Calculated properties

[r²SCAN] Mg32Pt16CuSn15 (Fmm2): formation energy = -0.60 eV/atom
[r²SCAN+rVV10] Na4Ge2Te5 (P-1): formation energy = -0.70 eV/atom
[r²SCAN] MnTh4O4Se5 (I4/mmm): formation energy = -2.85 eV/atom
[r²SCAN] HfZr4N (C2/c): formation energy = -0.67 eV/atom
[r²SCAN] Ba6IrAu (P2_1/m), without spin polarization: formation energy = -0.29 eV/atom
[r²SCAN] Ca2ZnP2 (Cmc2_1): formation energy = -1.16 eV/atom
[r²SCAN] AgZnGaTe3 (I-42d): formation energy = -0.41 eV/atom
[r²SCAN] HfMn6Sn6 (P6/mmm): formation energy = -0.09 eV/atom
[r²SCAN] Sc4In2O (I4/mmm): formation energy = -1.26 eV/atom
[r²SCANh] Zr3Al2N (P4132): formation energy = -0.99 eV/atom
[r²SCAN] CoIr (P-6m2): formation energy = 0.01 eV/atom
[r²SCAN] Ca2GaTaO6 (P21/m): formation energy = -3.02 eV/atom
[HSE] Cd2SeS (Pna2_1): formation energy = -0.77 eV/atom
[r²SCAN] Mg2GeSiP4 (I-4): formation energy = -0.47 eV/atom
[r²SCAN] ZrNb5C5 (Cm): formation energy = -0.77 eV/atom
[r²SCAN] Cs2BaP2O7 (R-3m), without spin polarization: formation energy = -2.68 eV/atom
[r²SCAN] LuMn2Ga2C (P4/mmm): formation energy = -0.36 eV/atom
[r²SCANh] CaS (F-43m): formation energy = -2.17 eV/atom; vs measured: CaS (Fm-3m): formation enthalpy -480 kJ/mol (298 K)
[vdW-DF-cx] PbNdO (P4/nmm): formation energy = -2.12 eV/atom
[r²SCAN+U] CaLaFeMoO6 (P2_1): formation energy = -2.73 eV/atom
[r²SCAN+rVV10] LaIn3I6 (P2_1/c): formation energy = -0.97 eV/atom
[r²SCAN] weberite-type Y3TaO7 (C222_1), without spin polarization: formation energy = -3.71 eV/atom
[r²SCAN+U] Ni2Mo3O8 (P6_3mc): formation energy = -1.67 eV/atom
[r²SCAN] Sr3(AsO4)2 (R-3m): formation energy = -2.52 eV/atom; vs measured: formation enthalpy -800.7 kcal/mol (single crystal, 298 K)